Task: estimate the LDA result for Cd2ZnSSe2 in Cm, #8 ((100) plane strained biaxially by +2%).
Answer: calculated minimum direct band gap 0.444 eV

Q: What does PBEsol0 give for Na5Cl4Br in I4/mmm?
A: The calculated minimum direct band gap is 6.647 eV.

Q: What does LDA give for ε-FeSi in P213, #198 (at p = 2 GPa) (remark: doubtful: the gap is so narrow that the bands may be crossed or inverted)?
A: The calculated minimum direct band gap is 0.140 eV.
As measured, FeSi (cubic FeSi (B20), P213) at ambient pressure has a smallest direct gap of 0.07 eV (single crystal, 7 K, spectroscopic ellipsometry).

Task: estimate the MS2 result for a sheet of NiSbS3 (remark: doubtful: a missing or small moment may come from starting with too little spin, or none).
Answer: calculated minimum direct band gap 0.744 eV

Q: What does revPBE give for InAlO3 in R-3c, #167?
A: The calculated minimum direct band gap is 1.983 eV.

Q: What does r2SCAN give for In3GaAl2N6 in Cm, #8 ((001) plane strained biaxially by -1.2%)?
A: The calculated minimum direct band gap is 1.304 eV.

Task: estimate the GW (G₀W₀@PBE) result for Cd2STe in P-4m2 (+1.5% biaxial strain in the (110) plane).
Answer: calculated minimum direct band gap 1.000 eV

Task: estimate the BLYP result for CuAlNF in P3m1, #156.
Answer: calculated minimum direct band gap 1.292 eV

Task: estimate the HSE06@PBE result for a sheet of SnHgSe2.
Answer: calculated minimum direct band gap 2.290 eV

Q: What does rev-vdW-DF2 give for WMoO6 in Pm, #6?
A: The calculated minimum direct band gap is 2.384 eV.

Q: What does PBE0@PBE give for zinc blende ZnS in F-43m (+2% biaxial strain in the (001) plane, other dimensions held)?
A: The calculated minimum direct band gap is 4.032 eV.
In the lab, unstrained ZnS (zinc blende, F-43m) shows a band gap of 3.68 eV (direct, bulk).

Q: What does PBE+D3(BJ) give for Li2CdSnSe4 in I-42m, #121?
A: The calculated minimum direct band gap is 1.306 eV.
Experiment gives Li2CdSnSe4 (Pna21) a band gap of 2.2 eV (powder, diffuse reflectance).

Q: What does LDA give for BaCaZr2O6 in Pmm2 (on the lattice of BaSrZr2O6)?
A: The calculated minimum direct band gap is 3.397 eV.

Q: What does PBEsol give for 2H-WSe2 in P63/mmc, #194 (applied [1-100]–[0001] shear of +4.5%)?
A: The calculated minimum direct band gap is 1.551 eV.
When unstrained WSe2 (2H, P63/mmc) is measured, the smallest direct gap is 1.71 eV (77 K, A exciton transition energy, exciton binding not added).

Task: estimate the r2SCAN result for spinel Si3N4.
Answer: calculated minimum direct band gap 4.052 eV
Experimentally, Si3N4 (Fd-3m) has a band gap of 5.05 eV.

Q: What does HSE06 give for Al2InGaS6 in P-6m2?
A: The calculated minimum direct band gap is 1.246 eV.

Q: What does HSE06@PBE give for MgPbCl2Br2 in Cm, #8 (keeping the MgCdCl2Br2 lattice)?
A: The calculated minimum direct band gap is 4.308 eV.

Q: What does HSE06 give for CuPt-ordered InGaAs2 in R3m?
A: The calculated minimum direct band gap is 0.200 eV.
Experiment gives Ga0.5In0.5As (alloy, F-43m) a band gap of 0.72 eV (polycrystal, 300 K, direct, n = 5e16 to 2.5e18 cm-3, photoconductivity).

Task: estimate the PBE0@PBE result for w-BN.
Answer: calculated minimum direct band gap 10.70 eV
When BN (hexagonal (h-BN), P63/mmc) is measured, the smallest direct gap is 6.4 eV (film, 300 K, photocurrent spectroscopy).

Q: What does HSE06@PBE give for Na2HCl in P4/mbm, #127?
A: The calculated minimum direct band gap is 4.345 eV.

Task: estimate the GW (G₀W₀@PBE) result for B3 AlAs (+4.5% [001] uniaxial strain, lateral dimensions fixed).
Answer: calculated minimum direct band gap 2.223 eV
Experiment gives unstrained AlAs (cubic, F-43m) a smallest direct gap of 2.95 eV.

Task: estimate the PBEsol result for a sheet of ZrNBr.
Answer: calculated minimum direct band gap 1.783 eV

Q: What does HSE06 give for a sheet of HfSSe?
A: The calculated minimum direct band gap is 2.411 eV.

Task: estimate the HSE06+D3(BJ) result for MgZn2N2 in P-3m1, #164.
Answer: calculated minimum direct band gap 1.289 eV

Task: estimate the HSE06@PBE result for GeC in P3m1, #156 ((0001) plane strained biaxially by -4.5%).
Answer: calculated minimum direct band gap 4.250 eV

Task: estimate the HSE06@PBE result for soda niter (NaNO3) ((0001) plane strained biaxially by -2.4%).
Answer: calculated minimum direct band gap 5.525 eV

Task: estimate the GLLB-SC result for Ge5SiN8 in F-43m, #216.
Answer: calculated minimum direct band gap 3.794 eV

Task: estimate the PBE result for TaNbO5 in P21/m.
Answer: calculated minimum direct band gap 2.091 eV

Q: What does HSE06@PBE give for Cd4SSeTe2 in Pm, #6?
A: The calculated minimum direct band gap is 0.858 eV.

Q: What does PBE give for Pb2HfSnO6 in P4/mmm, #123?
A: The calculated minimum direct band gap is 2.453 eV.

Task: estimate the PBE result for InGaAlN3 in Cm, #8.
Answer: calculated minimum direct band gap 1.244 eV

Task: estimate the PBEsol result for a sheet of MoSeTe (uniaxial strain of -0.75% in the sheet plane, transverse to the shortest primitive vector).
Answer: calculated minimum direct band gap 1.308 eV